How well do first-principles methods describe C5H6S4 (C2/c)?

Volume
- calculated, r2SCAN+rVV10: 12.88 Å³/atom
- lab: 13.68 Å³/atom (293 K, diffraction)